Calculated properties

Li2CeN2 (P-3m1) / r2SCANh / magnetic moment per atom 0.0 Bohr magnetons per atom
Sc3SiTe2 (C2/m) / r2SCAN+rVV10 / magnetic moment per atom 0.0 Bohr magnetons per atom
ordered Ge₀.₈₇₅Si₀.₁₂₅Te (Fm-3m) / r2SCAN+rVV10 / magnetic moment per atom 0.0 Bohr magnetons per atom
Mn2FeTaO6 (R3) / r2SCAN+U / magnetic moment per atom 0.0 Bohr magnetons per atom
CaLa₂Bi₂ (P4/mbm) / r2SCAN / magnetic moment per atom 0.0 Bohr magnetons per atom
ScGeSe₃ (R-3) / r2SCAN / magnetic moment per atom 0.0 Bohr magnetons per atom
LaMn₂Si₂ (I4/mmm) / PBEsol (remark: the magnetic order is undecided) / magnetic moment per atom 0.0 Bohr magnetons per atom; vs experiment: net moment = 0.688 μB/atom (give or take 0.08, the ferromagnetic component of a canted order, at 3 K, by neutron diffraction, on a powder)
Ag₂CdSiTeS₃ (Cm) / HSE06 / magnetic moment per atom 0.0 Bohr magnetons per atom
ordered Sn₀.₅Si₀.₅O₂ (I-4) / r2SCAN / magnetic moment per atom 0.0 Bohr magnetons per atom
Li₂BaP₂ (I4/mmm) / r2SCAN+rVV10 / magnetic moment per atom 0.0 Bohr magnetons per atom
Nd₃Ni₂Al₅ (Immm) / r2SCAN (remark: 4f moments left out) / magnetic moment per atom 0.0 Bohr magnetons per atom
Ba₂MnTe₃ (Pnma) / r2SCAN+rVV10 / magnetic moment per atom 0.0 Bohr magnetons per atom
Ti₃V₂Ge₃ (P6₃/mcm) / r2SCAN / magnetic moment per atom 0.0 Bohr magnetons per atom
TbPtIn₅ (P4/mmm) / r2SCAN (remark: 4f moments left out) / magnetic moment per atom 0.0 Bohr magnetons per atom
AgVP₂S₆ (P1) / r2SCAN+rVV10 (remark: the magnetic order is undecided) / magnetic moment per atom 0.2 Bohr magnetons per atom
NaSbSe₂ (R-3m) / r2SCAN / magnetic moment per atom 0.0 Bohr magnetons per atom
LuSb₃O₉ (P2₁/m) / r2SCAN+rVV10 / magnetic moment per atom 0.0 Bohr magnetons per atom
Ag2InGaTe2Se2 (C2) / r2SCAN+rVV10 / magnetic moment per atom 0.0 Bohr magnetons per atom
MgRhSb (F-43m) / PBEsol / magnetic moment per atom 0.0 Bohr magnetons per atom
Hf₅ZrN₅ (C2/m) / r2SCAN / magnetic moment per atom 0.0 Bohr magnetons per atom
Zr₂Al₃ (Fdd2) / r2SCAN / magnetic moment per atom 0.0 Bohr magnetons per atom
O3-type NaCrO₂ / r2SCAN+U / magnetic moment per atom 0.0 Bohr magnetons per atom
alacránite (As8S9) (P2/c) / HSE06+D3 / magnetic moment per atom 0.0 Bohr magnetons per atom
KFeTi3O8 (Cm) / r2SCAN+U / magnetic moment per atom 0.0 Bohr magnetons per atom